Calculated properties

At the rVV10 level, orthorhombic SnO (Pmn21, no. 31) (pressurized to 3 GPa) shows a volume per atom of 17.6 Å³/atom. Experiment gives SnO (P4/nmm) at ambient pressure a volume of 17.46 Å³/atom (diffraction).

At the PBEsol level, monoclinic ordered Sn0.5Si0.5C4 (Cm, no. 8) shows a volume per atom of 8.1 Å³/atom.

According to PBE, orthorhombic Pt2NiGe2 (Amm2, no. 38) (+0.5% axial strain in the [100] direction) has a volume per atom of 15.6 Å³/atom.

At the PBE level, W6PdZn (P4/mmm) (-1.6% uniaxial strain along [110]) shows a volume per atom of 15.6 Å³/atom.

According to r2SCAN, TaMo2N3 (P-3m1) (at 9 GPa) has a volume per atom of 10.1 Å³/atom.

According to rev-vdW-DF2, monoclinic SnGeSSe (Pm, no. 6) (+2% (001) biaxial strain) has a volume per atom of 24.9 Å³/atom.

At the r2SCAN level, AlGaAs2 (P4/mmm) shows a volume per atom of 18.6 Å³/atom.

According to r2SCAN, rhombohedral InF3 (R-3c, no. 167) (pressurized to 10 GPa) has a volume per atom of 12.2 Å³/atom. In experiments on InF3 (R-3c) at ambient pressure, the volume is 15.19 Å³/atom (diffraction).

At the PBE level, W6Ag (Fmmm) shows a volume per atom of 16.4 Å³/atom.

According to PBE, orthorhombic PtPdNi2 (Pmmm, no. 47) has a volume per atom of 13.3 Å³/atom.

At the PBE level, rhombohedral In3GaSbP3 (R3m, no. 160) (-1% (0001) biaxial strain) shows a volume per atom of 26.9 Å³/atom.

According to PBEsol, monoclinic Mg (C2/m, no. 12) has a volume per atom of 22.5 Å³/atom. Experimentally, Mg (P63/mmc) has a volume of 23.79 Å³/atom (diffraction).

At the r2SCAN level, NiAs-type PtSb (+2% (0001) biaxial strain) shows a volume per atom of 21.4 Å³/atom. Experiment gives unstrained PtSb (P63/mmc) a volume of 20.10 Å³/atom (diffraction).

According to GFN1-xTB (tight binding), WZ InAs (pressurized to 1 GPa) has a volume per atom of 27.6 Å³/atom. As measured, InAs (F-43m) at ambient pressure has a volume of 27.79 Å³/atom (diffraction).

At the MACE-MPA-0 (machine-learned potential) level, monoclinic YLuSi2O7 (C2/m, no. 12) shows a volume per atom of 13.1 Å³/atom.

At the PBE level, rhombohedral Li4AgCuAs2 (R3m, no. 160) shows a volume per atom of 14.7 Å³/atom.